First-principles data

1. SnSe2 in I-42d: r²SCAN+rVV10 cell volume per atom 30.5 Å³/atom; vs measured: SnSe2 (P-3m1): volume = 25.73 Å³/atom (diffraction)
2. Te2O5 in P21: r²SCAN+rVV10 cell volume per atom 13.8 Å³/atom; vs measured: volume = 13.85 Å³/atom (diffraction)
3. Zn2ZrO4 in R-3: DFT (r2SCAN) cell volume per atom 13.4 Å³/atom
4. AgAl23Sn12Te12 in P1: HSEsol cell volume per atom 29.5 Å³/atom
5. scheelite-type CaZnF4: r²SCAN+rVV10 cell volume per atom 12.5 Å³/atom; vs measured: volume = 13.00 Å³/atom (diffraction)
6. BaGe4O9 in Pnc2: DFT (r2SCAN) cell volume per atom 13.5 Å³/atom; vs measured: BaGe4O9 (P3): volume = 13.17 Å³/atom (diffraction)
7. BaCeO3 in Pnma: r²SCAN+U cell volume per atom 17.1 Å³/atom; vs measured: volume = 16.92 Å³/atom (diffraction)
8. BeV2O6 in C2: r²SCAN+U cell volume per atom 13.9 Å³/atom
9. LaNi2Zn3 in P6/mmm: DFT (r2SCAN) cell volume per atom 16.1 Å³/atom
10. KSrSc6Au8Ge8 in P3m1: DFT (r2SCAN) cell volume per atom 20.5 Å³/atom
11. Sr2Ca3O(O2)4 in C2/m: DFT (r2SCAN) cell volume per atom 13.4 Å³/atom
12. YIr3Sn2 in P6mm: DFT (r2SCAN) cell volume per atom 20.0 Å³/atom
13. KIn2AsSe2 in R3m: r²SCAN+rVV10 cell volume per atom 30.9 Å³/atom
14. C15 LaOs2 in Fd-3m, spin-paired calculation: DFT (r2SCAN) cell volume per atom 19.2 Å³/atom; vs measured: LaOs2 (Fd-3m): volume = 19.29 Å³/atom (diffraction)
15. Sc7TiP8 in Fm-3m: DFT (r2SCAN) cell volume per atom 18.3 Å³/atom
16. BaMn2Co4As4 in I4/mmm: DFT (r2SCAN) cell volume per atom 16.6 Å³/atom
17. Ca3B2N4 in Pm-3m: DFT (r2SCAN) cell volume per atom 14.1 Å³/atom
18. La2IrTa3O12 in P-31m: r²SCANh cell volume per atom 13.9 Å³/atom
19. Ag11V12IF72 in P2/m: DFT (r2SCAN) cell volume per atom 14.8 Å³/atom
20. La5O5(O2)3 in Cm: DFT (r2SCAN) cell volume per atom 15.8 Å³/atom
21. CsCu2NbSe2S2 in Ama2: r²SCAN+rVV10 cell volume per atom 25.7 Å³/atom
22. Ti2ON in P63/mmc: DFT (r2SCAN) cell volume per atom 9.7 Å³/atom
23. RaSi2O5 in Pnma: hybrid DFT (HSE06) cell volume per atom 16.0 Å³/atom
24. GaTaN2 in P63/mmc: DFT (r2SCAN) cell volume per atom 10.0 Å³/atom
25. MgCd2BeS4 in Pmn21: hybrid DFT (HSE06) cell volume per atom 21.5 Å³/atom
26. Ca6RuO8 in Fm-3m: DFT (r2SCAN) cell volume per atom 14.0 Å³/atom
27. Ga9As8N in P1: DFT (r2SCAN) cell volume per atom 21.1 Å³/atom
28. AgAl3As2S2 in Pmc21: DFT (r2SCAN) cell volume per atom 22.1 Å³/atom
29. Sc7C2O6 in Fm-3m: DFT (r2SCAN) cell volume per atom 12.0 Å³/atom
30. RbCu3S2 in P-3m1: DFT (r2SCAN) cell volume per atom 25.0 Å³/atom
31. Cu4Mg3MoO8 in R-3m: hybrid DFT (HSE06) cell volume per atom 11.7 Å³/atom
32. CdIn2GeN4 in I-4: DFT (r2SCAN) cell volume per atom 14.3 Å³/atom